Calculated properties

Compound  Symmetry  System  expt.  Theory  Remark  Result
Pb2AuO2I  R-3m  -  -  HSE06  -  calculated smallest valence-to-conduction band gap at the same k-point 2.719 eV
orthorhombic Y<sub>2</sub>AlInN<sub>4</sub>  Cmmm  -  -  optB88-vdW  -  calculated smallest valence-to-conduction band gap at the same k-point 0.601 eV
tetragonal Ti<sub>2</sub>MoAl  P4/mmm  -  -  r²SCAN  -  calculated E<sub>gap</sub> 0.00 eV
SrZn4Sb4  I4/m  -  -  GAM  doubtful: it includes the strain energy of another functional's geometry  heat of formation 0.13 eV per atom
triclinic BiSb<sub>3</sub>P<sub>4</sub>Se<sub>4</sub>  P1  -  -  rVV10  -  bulk modulus K 21 GPa
tetragonal FeMnPt<sub>4</sub>Ni<sub>4</sub>  P4mm  -  -  PBEsol+DMFT  not the ground state  largest long-lived d-shell local moment in the paramagnetic state 3.871 μ_B; largest instantaneous d-shell moment m<sub>inst</sub> 3.988 μ_B
CdSn4Se5  I4/mmm  -  -  PBEsol  -  heat of formation -0.44 eV per atom
TiTa2S2Se4  P3m1  -  -  LDA  -  calculated E<sub>gap</sub> 0.00 eV
orthorhombic tantalum(V) oxide (Ta<sub>2</sub>O<sub>5</sub>)  Cmmm  -  Ta2O5 (phase not stated): band gap 3.9 eV  HSE06  -  calculated E<sub>gap</sub> 3.68 eV
rhombohedral GeSiC<sub>2</sub>  R3m  at 4.5 GPa  -  LDA  -  near-Fermi-level density of states (DOS, window half-width ≈ 0.2 eV) 0.172 states/eV per atom
Ga3B5N6Sb2  Pm  -  -  LDA  -  calculated E<sub>gap</sub> 0.00 eV
tetragonal Ca<sub>5</sub>PdAu<sub>4</sub>  P4/mmm  -  -  PBEsol  doubtful: the k-mesh, or the interpolation on it, may be too coarse  near-Fermi-level density of states (DOS, window half-width ≈ 0.2 eV) 0.533 states/eV per atom
rhombohedral Ti<sub>3</sub>CrB<sub>4</sub>  R-3m  -  -  SCAN+rVV10  doubtful: it includes the strain energy of another functional's geometry  heat of formation -0.32 eV per atom
rhombohedral Cd<sub>2</sub>Zn<sub>5</sub>Te<sub>7</sub>  R3m  (0001)-plane biaxial strain: +0.5%  -  PET-OMAD-S (machine-learned potential)  -  strain energy E<sub>s</sub> 0.434 meV/atom; half-trace of the in-plane stress tensor (compression negative) 0.450 GPa
orthorhombic Mg<sub>3</sub>AlSn<sub>4</sub>  Pmmm  -  -  PET-MAD-S 1.6 (machine-learned potential)  -  lowest optical-branch frequency at the BZ center (negative for an imaginary mode) 25.02 cm-1
h-TiAl<sub>2</sub>  -  -  -  LDA  -  near-Fermi-level density of states (DOS, window half-width ≈ 0.2 eV) 0.436 states/eV per atom
tetragonal Fe<sub>3</sub>TlCd<sub>2</sub>  P4/mmm  -  -  SevenNet-l3i5 (machine-learned potential)  -  G<sub>H</sub> 33.14 GPa; modulus of elasticity (Hill average) 91.68 GPa; elastic stiffness coefficient c<sub>11</sub> 162.5 GPa; elastic stiffness coefficient c<sub>12</sub> 108.7 GPa; elastic stiffness coefficient c<sub>13</sub> 120.4 GPa; elastic stiffness coefficient c<sub>33</sub> 156.1 GPa
tetragonal ZrGe<sub>4</sub>SiN<sub>8</sub>  I-4  -  -  PBEsol  without LO-TO splitting  highest optical phonon frequency at Γ 868 cm-1
orthorhombic Cs<sub>2</sub>GeClBr<sub>3</sub>  Immm  (001)-plane biaxial strain: -1%  -  SCAN+rVV10  -  hole effective mass m<sub>h</sub>* harmonically averaged over directions 0.154 m_e; strain energy E<sub>s</sub> 1.122 meV/atom; half-trace of the in-plane stress tensor (compression negative) -0.513 GPa
bismuth telluride chloride (BiTeCl)  -  free-standing 2D crystal  -  r²SCAN  doubtful  electron affinity χ 4.08 eV
monoclinic La<sub>4</sub>Al<sub>3</sub>Cd  C2/m  -  -  r²SCAN  -  mass density 5.722 g/cm³; average nearest-neighbor distance 3.029 Å; cell parameter a 7.923 Å; b-axis lattice constant 9.458 Å; length of lattice vector c 5.801 Å; angle β between the conventional lattice vectors a and c 90.17 deg
tetragonal La<sub>2</sub>Zn<sub>5</sub>Al<sub>3</sub>  P-4m2  at 4.5 GPa  -  HISS+SOC  doubtful  near-Fermi-level density of states (DOS, window half-width ≈ 0.2 eV) 0.297 states/eV per atom
hexagonal Ba<sub>2</sub>Cu<sub>2</sub>BiAs  P-6m2  -  -  MGGAC  -  calculated E<sub>gap</sub> 0.00 eV
tetragonal La<sub>2</sub>Pt<sub>4</sub>Al<sub>3</sub>Si  P-4m2  -  -  PET-OMat-S (machine-learned potential)  -  G<sub>H</sub> 18.57 GPa; modulus of elasticity (Hill average) 52.95 GPa; elastic stiffness coefficient c<sub>11</sub> 167.2 GPa; elastic stiffness coefficient c<sub>12</sub> 74.99 GPa; elastic stiffness coefficient c<sub>13</sub> 105.2 GPa; elastic stiffness coefficient c<sub>33</sub> 166.9 GPa
C30H15IN9  P1  at 2 GPa  -  HSE06+D3(BJ)  doubtful: a missing or small moment may come from starting with too little spin, or none  calculated E<sub>gap</sub> 0.00 eV
trigonal BaYZn<sub>2</sub>Ga<sub>2</sub>  P-3m1  -  -  SevenNet-l3i5 (machine-learned potential)  -  lowest optical-branch frequency at the BZ center (negative for an imaginary mode) 51.66 cm-1
monoclinic LaY<sub>4</sub>ScO<sub>9</sub>  Cm  -  -  BEEF-vdW  doubtful: it includes the strain energy of another functional's geometry  heat of formation -3.54 eV per atom
monoclinic In<sub>2</sub>HfSiO<sub>7</sub>  Cm  under uniaxial strain of -0.8% in the [001] direction  -  PBEsol  -  volume per atom 13.4 Å³/atom
rhombohedral Sn<sub>3</sub>Si<sub>4</sub>Ge<sub>7</sub>  R3m  R3m ordering, 43% unlike pairs  -  PET-OMat-S (machine-learned potential)  -  volume per atom 25.2 Å³/atom
monoclinic C<sub>2</sub>H<sub>9</sub>N<sub>11</sub>O<sub>8</sub>  C2/c  -  a = 11.682, b = 8.145, c = 13.002 Å (single crystal, 85 K, single-crystal X-ray diffraction, on the paper's own axes)  r2SCAN+D3(BJ)  -  cell parameter a 11.60 Å; b-axis lattice constant 8.091 Å; mass density 1.944 g/cm³; average nearest-neighbor distance 1.143 Å; angle β between the conventional lattice vectors a and c 115.0 deg; distance from carbon to the closest atom in its first coordination shell 1.311 Å
KPbTa2O6  Fm-3m  +1% uniaxial strain along [110]  -  PBEsol  -  near-Fermi-level density of states (DOS, window half-width ≈ 0.2 eV) 0.246 states/eV per atom; strain energy E<sub>s</sub> 0.719 meV/atom; σ (uniaxial, tension positive) 1.913 GPa
CuSO4  I-4  -  CuSO4 (Pnma): volume 11.36 Å³/atom (diffraction)  MACE-MPA-0 (machine-learned potential)  doubtful: it relaxed to a cell whose proportions differ from the given one's by over 8%  volume per atom 14.4 Å³/atom